DFT results

formula & space group & case & theory & remark & result & expt. \\
\hline
baddeleyite-type hafnium(IV) oxide & - & - & PET-MAD-S 1.6 (machine-learned potential) & - & mean atomic volume 11.6 Å3/atom & volume = 11.53 Å³/atom (diffraction) \\
MnInAl & Fmmm & -2.4% biaxial strain in the (010) plane & DFT (PBEsol) & - & density of electronic states g(E) within roughly 0.2 eV on either side of the Fermi level 0.571 states/eV per atom; near-E_F spin polarization -8.05 %; largest local magnetic moment (spin contribution) 1.525 μ_B; strain-induced change in total energy 10.41 meV atom⁻¹; mean in-plane stress (negative in compression) -4.082 GPa & - \\
BaSrHf2O6 & P4/mmm & +0.75% biaxial strain in the (001) plane & DFT (PBEsol) & - & ε_zz (z normal to the (001) plane) -0.325 % & - \\
BiSbS4 & P-6m2 & - & DFT (PBEsol) & doubtful: it includes the strain energy of another functional's geometry & ΔH_f 0.05 eV per atom & - \\
ZrSnS₄ & - & sheet, +3% uniaxial strain in its plane, at right angles to a shortest lattice vector, other dimensions held & HSE06@PBE & - & theoretical minimum vertical band gap 1.795 eV & - \\
La2PN & P4/mmm & - & hybrid DFT (HSE06) & - & theoretical minimum vertical band gap 0.194 eV & - \\
NbWSi & P-62m & - & PET-OMat-S (machine-learned potential) & - & mean atomic volume 15.7 Å3/atom & - \\
Ti3Ir3GeSi2 & P-62m & at 12 GPa & TPSS & - & density of electronic states g(E) within roughly 0.2 eV on either side of the Fermi level 0.639 states/eV per atom & - \\
stannite Cu₂HgSnSe₄ & I-42m & +1.5% uniaxial strain along [001] & DFT (r2SCAN) & - & average transverse strain -0.596 % & - \\
ordered InAs₀.₇₅Sb₀.₂₅ & Pmm2 & - & PBE+D3 & doubtful: it includes the strain energy of another functional's geometry & energy relative to the I-42m ordering 1.061 meV atom⁻¹ & - \\
antifluorite magnesium methanide & - & - & DFT (PBEsol) & without LO-TO splitting & top zone-centre optical mode 406 cm⁻¹ & - \\
Pb2TiZrO6 & P4/mmm & - & SevenNet-l3i5+D3(BJ) (machine-learned potential) & without LO-TO splitting & top zone-centre optical mode 742 cm⁻¹ & - \\
ordered Mg₀.₅Zn₀.₅S & R-3m & - & DFT (PBE) & - & B_0 81 GPa & - \\
SnSSe & P6₃mc & at 1 GPa & rev-vdW-DF2 & - & mean atomic volume 23.0 Å3/atom & - \\
MnGa₂Al & Fm-3m & - & rSCAN & not the ground state & density of electronic states g(E) within roughly 0.2 eV on either side of the Fermi level 0.415 states/eV per atom; Fermi-surface average of v_F 8.506 10⁵ m/s; near-E_F spin polarization -38.70 %; largest local magnetic moment (spin contribution) 3.957 μ_B & - \\
ordered Sn₀.₂₅Si₀.₇₅ & P-4m2 & -1.5% biaxial strain in the (001) plane & GFN1-xTB (tight binding) & without LO-TO splitting & top zone-centre optical mode 466 cm⁻¹ & - \\
Ga2Al2SbAs3 & Fmm2 & at 3 GPa & PET-MAD-S 1.6 (machine-learned potential) & - & mean atomic volume 23.3 Å3/atom & - \\
HfSi₃C₄ & P3m1 & at 5 GPa & HSE06@PBE & - & theoretical electronic band gap 1.74 eV & - \\
hexagonal indium mononitride & - & - & PW91 & - & minimum optical phonon frequency ω_min at the Γ point (imaginary modes negative) 81.25 cm⁻¹ & - \\
TiPtRu₂Si₄ & Pm & at 10 GPa & PET-OMat-S (machine-learned potential) & - & mean atomic volume 13.8 Å3/atom & - \\
V₂CrO₆ & I-42m & - & DFT (PBE) & - & density of electronic states g(E) within roughly 0.2 eV on either side of the Fermi level 0.497 states/eV per atom; near-E_F spin polarization 95.28 %; largest local magnetic moment (spin contribution) 1.389 μ_B & - \\
ordered NaGaS₀.₅Se₁.₅ & P3m1 & on the lattice of In2Ga2SSe3 & PBE+D3(BJ) & - & density of electronic states g(E) within roughly 0.2 eV on either side of the Fermi level 1.066 states/eV per atom & - \\
K2TaNbO6 & Fm-3m & - & TPSS & doubtful: it includes the strain energy of another functional's geometry & ΔH_f -2.54 eV per atom & - \\
ordered ZnSe₀.₅Te₀.₅ & R3m & - & DFT (PBEsol) & - & mean atomic volume 25.2 Å3/atom & - \\
CdZn₅Se₆ & P3m1 & - & DFT (PBE) & - & mean atomic volume 24.5 Å3/atom & - \\
CsPbClBr2 & P4/mmm & at 2 GPa & hybrid DFT (HSE06) & - & theoretical electronic band gap 2.21 eV & CsPbClBr2 (phase not stated) at ambient pressure: band gap = 2.57 eV (polycrystal) \\
NiAu2O4 & I41/a & -1% biaxial strain in the (001) plane & DFT (PBE) & - & mean atomic volume 12.1 Å3/atom & - \\
Sn4S5Se3 & Cm & - & DFT (PBE) & - & theoretical electronic band gap 0.59 eV & SnS1.25Se0.75 (alloy, P-3m1): optical gap = 1.71 eV (300 K, piezoreflectance) \\
SrZn₂Sb₂ & P-3m1 & -1.5% uniaxial strain along [11-20] & DFT (r2SCAN) & - & density of electronic states g(E) within roughly 0.2 eV on either side of the Fermi level 0.015 states/eV per atom; strain-induced change in total energy 1.447 meV atom⁻¹; σ_uniaxial (tensile > 0) -1.304 GPa & - \\
Mg₄OsN₄ & P-43m & - & PET-OMat-S (machine-learned potential) & - & mean atomic volume 12.7 Å3/atom & - \\
paraelectric LiNbO3 & R-3c & - & GW (G₀W₀@PBE) & - & theoretical minimum vertical band gap 3.745 eV & LiNbO3 (R3c): smallest direct gap = 4.3 eV (single crystal, 298 K, direct transition) \\
Sr4Co6SO16 & Fmm2 & - & PBE+U & - & ΔH_f -2.02 eV per atom & - \\